Crystal & Space group & System & Method & Volume [Å³/atom] & measured \\
\hline
Cr$_8$MgGa & P-1 & - & MACE-MPA-0 (machine-learned potential) & 13 & - \\
Pb3Ge5 & Amm2 & +2.25% biaxial strain in the (010) plane & LDA & 28 & - \\
KTlInTaSe$_4$ & I222 & - & N12 & 31 & - \\
Cu$_4$As & I4/m & ε_[110] = +1.2%, uniaxial & PET-OMAD-S (machine-learned potential) & 12 & - \\
Er$_3$Sb$_2$Te & P-3m1 & - & HSE06 & 29 & - \\
Mg$_4$CuAg$_2$ & R-3m & - & PBEsol & 19 & - \\
ZnIn$_2$SiO$_6$ & R3 & - & PBEsol & 11 & - \\
B4PAsSb2 & Amm2 & +1.5% biaxial strain in the (010) plane & r²SCAN & 16 & - \\
Pb$_2$Fe$_2$OS$_2$F$_2$ & I4/mmm & - & r²SCAN & 16 & - \\
Hf$_3$Nb$_5$Ru$_4$ & I4/mmm & ε_[001] = -1%, uniaxial & SevenNet-l3i5 (machine-learned potential) & 18 & - \\
SrCd2Al3 & P6/mmm & - & LDA & 21 & - \\
Pb3CaTe4 & Cmmm & - & GFN1-xTB (tight binding) & 29 & - \\
γ-Ge3N4 & Fd-3m & at 2.5 GPa & TM & 10 & - \\
Mg$_4$VPAs$_6$ & Cm & - & PET-OMAD-S (machine-learned potential) & 24 & - \\
GaAl$_3$AsSb$_3$ & Amm2 & - & PBEsol+D3(BJ) & 27 & - \\
Nb$_3$In & P4/mmm & - & LDA & 18 & Nb3In (Pm-3n): volume = 18.64 Å³/atom (diffraction) \\